| Compound | Symmetry | Method | Result | measured |
|---|---|---|---|---|
| CsK2AgS2 | Pnnm | r²SCAN+rVV10 | calculated Eg (direct) 2.99 eV | - |
| AgCrSe2 | R-3m | HSE06 | calculated Eg (direct) 1.85 eV | AgCrSe2 (R3m): smallest direct gap 0.84 eV (film, 100 nm, optical absorption edge) |
| Li8USe6 | #148 | HSE06 | calculated Eg (direct) 2.84 eV | - |
| BaTiTeO6 | P-31c | HSE06 | calculated Eg (direct) 4.27 eV; calculated Eg^SOC 4.26 eV; calculated Eg^dir (with SOC) 4.26 eV | - |
| Gd3TaO7 | Pnma | HSE06 | calculated Eg (direct) 5.08 eV; calculated Eg^SOC 5.03 eV | - |
| Bi3AsTe6 | #160 | HSE06 | calculated Eg (direct) 0.65 eV; calculated Eg^SOC 0.07 eV; calculated Eg^dir (with SOC) 0.14 eV | - |
| Rb2F13 | #2 | HSE06 | calculated Eg (direct) 3.96 eV | - |
| SrGa2SiO6 | #15 | HSE06 | calculated Eg (direct) 5.02 eV; calculated Eg^SOC 4.83 eV | - |
| Y5O4(TeO3)2Cl3 | #12 | HSE06 | calculated Eg (direct) 4.96 eV; calculated Eg^SOC 4.92 eV; calculated Eg^dir (with SOC) 4.93 eV | - |
| Ag6TcCl12 | #148 | HSE06 | calculated Eg (direct) 0.20 eV | - |
| Ta3W(PO4)6 | #146 | HSE06 | calculated Eg (direct) 1.46 eV | - |
| Ba3SbBO3 | #194 | HSE06 | calculated Eg (direct) 2.43 eV; calculated Eg^SOC 2.29 eV; calculated Eg^dir (with SOC) 2.34 eV | - |
| Ba2Bi2O2S3 | #12 | HSE06 | calculated Eg (direct) 2.33 eV; calculated Eg^SOC 1.81 eV; calculated Eg^dir (with SOC) 1.87 eV | - |
| CsNaRe2O8 | P-3m1 | r²SCAN | calculated Eg (direct) 4.95 eV; calculated Eg^SOC 4.92 eV | - |
| Y4N2SeS2 | #12 | HSE06 | calculated Eg (direct) 2.34 eV; calculated Eg^SOC 2.27 eV | - |
| CrTiF5 | #12 | HSE06 | calculated Eg (direct) 3.36 eV | - |